C6H7N3OS (space group P21/c) (P = 2 GPa) was studied in HSE06+D3, where its calculated minimum direct energy gap equals 3.254 eV. Within HSE06, La6UO12 (space group R-3) ((0001)-plane biaxial strain: +0.5%) is found to have a calculated minimum direct energy gap of 3.752 eV and a directional harmonic mean hole mass ⟨1/mh*⟩⁻¹ of 3.150 m0. Within r2SCANh, Hf2SnS5Se (space group P3m1) ((0001)-plane biaxial strain: -3%) is found to have a calculated minimum direct energy gap of 2.150 eV. KCuH3 (space group I4/mmm) was studied in HSEsol, where its calculated minimum direct energy gap equals 1.568 eV and its directional harmonic mean hole mass ⟨1/mh*⟩⁻¹ equals 0.347 m0. Within AM05, InPF6 (space group R-3) is found to have a calculated minimum direct energy gap of 5.116 eV. Within HSE06+D3(BJ), C8H4N2S2 (space group P21/c) (at 6 GPa) is found to have a calculated minimum direct energy gap of 3.439 eV and a directional harmonic mean hole mass ⟨1/mh*⟩⁻¹ of 1.511 m0. AgIn2PSe2 (space group I-4m2) was studied in r2SCAN, where its calculated minimum direct energy gap equals 0.324 eV. C22H14N2 (space group P21/c) (at 2 GPa) was studied in HSE06+D3(BJ), where its calculated minimum direct energy gap equals 2.726 eV. Within HSE06, Cu2HgGeSe3Te (space group Cm) (remark: doubtful) is found to have a calculated minimum direct energy gap of 0.451 eV. Within r2SCAN+D3(BJ), C18H4Cl4As4S4 (space group P-1) (P = 2 GPa) is found to have a calculated minimum direct energy gap of 1.050 eV. Within HSE03, Na2Se5 (space group C2/m) (applied [001]–[010] shear of +2.25%) is found to have a calculated minimum direct energy gap of 1.410 eV and a 50th-percentile optical transition energy of 3.197 eV. HfSSe (space group P63mc) was studied in HSE06, where its calculated minimum direct energy gap equals 2.404 eV and its directional harmonic mean hole mass ⟨1/mh*⟩⁻¹ equals 0.324 m0. Mg2HgO3 (space group P2/m) (at the lattice parameters of Mg2CdO3) was studied in r2SCAN, where its calculated minimum direct energy gap equals 0.365 eV. Within revPBE0, NiPbH6 (space group R-3m) is found to have a calculated minimum direct energy gap of 3.936 eV. C4H10NO5Re (space group Pca21) (P = 0.5 GPa) was studied in TASK, where its calculated minimum direct energy gap equals 4.434 eV. Within DSH, ordered In0.5Al0.5P (space group P3m1) is found to have a calculated minimum direct energy gap of 2.523 eV. Experimentally, In0.5Al0.5P (zincblende random alloy, F-43m) has a smallest direct gap of 2.6 eV (film, low-temperature optical absorption). Within sX-LDA, ordered Sn0.375Ge0.625Se (space group Cm) (Cm configuration, 25% heteroatomic pairs) is found to have a calculated minimum direct energy gap of 1.131 eV. C4H7BrClNS2 (space group Cc) was studied in rVV10, where its calculated minimum direct energy gap equals 2.005 eV. Within r2SCAN, ordered YGa2Al0.5In0.5N4 (space group Amm2) is found to have a calculated minimum direct energy gap of 1.968 eV. C12H14Cl2N2O8 (space group P-1) was studied in evGW@r2SCAN, where its calculated minimum direct energy gap equals 7.184 eV. Within r2SCAN, Li10Zn4O9 (space group P42/nmc) ((001)-plane biaxial strain: +0.5%) is found to have a calculated minimum direct energy gap of 2.931 eV. BaCdS2O8 (space group R-3) (at the lattice parameters of BaMnS2O8) was studied in HSE06, where its calculated minimum direct energy gap equals 6.889 eV. Within evGW@r2SCAN, 1T-hafnium diselenide (space group P-3m1) (applied [11-20]–[1-100] shear of +2.25%) is found to have a calculated minimum direct energy gap of 2.540 eV. Experimentally, unstrained HfSe2 (1T, P-3m1) has a smallest direct gap of 2.02 eV (reflectivity). Within HSE06, lanthanum fluoride (LaF3) (space group P63/mmc) (under uniaxial strain of +2% in the [0001] direction) is found to have a calculated minimum direct energy gap of 9.629 eV and a 50th-percentile optical transition energy of 14.96 eV. When unstrained LaF3 (P-3c1) is measured, the band gap is 10.0 eV (approximate value).